Benchmark for C4H12N2NiO6S2 (P21/c)

Volume. Calculations give 8.63 Å³/atom with r²SCAN+rVV10. Experiment gives 9.00 Å³/atom (293 K, diffraction).